First-principles data

hybrid DFT (HSE06) run on KNaTeBr6 (P312, No. 149), under uniaxial strain of -0.5% in the [11-20] direction finished: calculated band-gap energy = 3.29 eV
MS2 run on TiWSi (P4/nmm, No. 129), lattice fixed to that of TiVSi finished: density of states within about 0.2 eV of the Fermi energy = 0.515 states/eV per atom
DFT (r2SCAN) run on Ir5GaAl4 (P4/mmm, No. 123) finished: enthalpy of formation = -0.91 eV/atom
MACE-MPA-0 (machine-learned potential) run on KTiO3 (C2/m, No. 12) finished: volume = 12.8 A^3/atom
DFT (r2SCAN) run on Ge3N4 (P31c), +1.2% biaxial strain in the (11-20) plane (remark: without LO-TO splitting) finished: maximum zone-center phonon frequency (no LO-TO splitting) = 883 1/cm; vs expt.: unstrained Ge3N4 (Fd-3m): highest zone-centre phonon 854 cm⁻¹ (polycrystal, Raman)
hybrid DFT (HSE06) run on Pt2Zn2Ge (P-3m1, No. 164) finished: density of states within about 0.2 eV of the Fermi energy = 0.290 states/eV per atom
DFT (PBEsol) run on Cd3PBrI2 (Pm, No. 6) finished: density ρ = 4.862 g cm⁻³, mean nearest-neighbour distance = 2.616 angstrom, lattice constant a = 7.133 angstrom, cell length b = 4.386 angstrom, unit cell dimension c = 7.668 angstrom, interaxial angle β in the conventional cell = 91.78 deg
PET-MAD-S 1.6 (machine-learned potential) run on GaAlPSb (Pmm2, No. 25) finished: bulk modulus B = 62 GPa
DFT (PBEsol) run on AuInSe2 (C2, No. 5) finished: lowest zone-center optical phonon frequency (negative if imaginary) = 44.03 1/cm
DFT-LDA run on Zn2SnS4 (I-42m, No. 121) finished: bulk modulus B = 47 GPa
r²SCAN+rVV10 run on LaPt3Cu2 (P6/mmm, No. 191) finished: density of states within about 0.2 eV of the Fermi energy = 0.442 states/eV per atom
DFT (PBEsol) run on SnCN2 (P63/mmc) finished: volume = 16.1 A^3/atom
DFT (r2SCAN) run on NaLi2H3I2ClBr3 (P1, No. 1) finished: volume = 27.8 A^3/atom
DFT-LDA run on Cd6Se3Te2S (P31m, No. 157) finished: effective mass of electrons = 0.05 mₑ
GAM run on MgAl2O4 (R3m, No. 160) finished: total energy with respect to the Fd-3m structure = 44.34 meV/atom
MACE-MPA-0 (machine-learned potential) run on SrSc2O4 (Ama2, No. 40), under biaxial strain of +0.5% in the (010) plane finished: energy relative to the unstrained structure = 0.245 meV/atom, average in-plane normal stress (+ tensile, − compressive) = 0.447 GPa
DFT (PBEsol) run on YbMg2Sb2 (P-3m1, No. 164) (remark: without LO-TO splitting) finished: maximum zone-center phonon frequency (no LO-TO splitting) = 240 1/cm
hybrid DFT (HSE06) run on AgAlS2 (R-3m, No. 166), under biaxial strain of +1% in the (0001) plane finished: calculated band-gap energy = 2.69 eV; vs expt.: unstrained AgAlS2 (chalcopyrite, I-42d): band gap 3.13 eV
r²SCAN+D3(BJ)-ATM run on ZrAl2Ga (I4/mmm, No. 139) finished: volume = 17.2 A^3/atom
DFT (PBEsol) run on Mg3Ca (Pm-3m, No. 221), lattice fixed to that of Mg3Y (remark: without LO-TO splitting) finished: maximum zone-center phonon frequency (no LO-TO splitting) = 246 1/cm
DFT (PBEsol) run on Ag3AuTeSe (R3), +1.6% biaxial strain in the (0001) plane finished: energy relative to the unstrained structure = 3.327 meV/atom, average in-plane normal stress (+ tensile, − compressive) = 1.423 GPa
WC run on CrMoNi8 (P4/m, No. 83) (remark: doubtful: it includes the strain energy of another functional's geometry) finished: enthalpy of formation = -0.07 eV/atom
GW (G0W0 from PBEsol) run on MgPb2Ge2S5 (R3m, No. 160), lattice fixed to that of MgPb2Sn2S5 finished: calculated direct gap E_g,dir = 1.174 eV
PBEsol+SOC run on Ir2CoNi (C2/m, No. 12), under uniaxial strain of +1.5% in the [100] direction finished: density of states within about 0.2 eV of the Fermi energy = 1.385 states/eV per atom, largest atomic spin magnetic moment = 1.618 μ_B, largest magnitude of the atomic orbital moment μ_L = 0.086 μ_B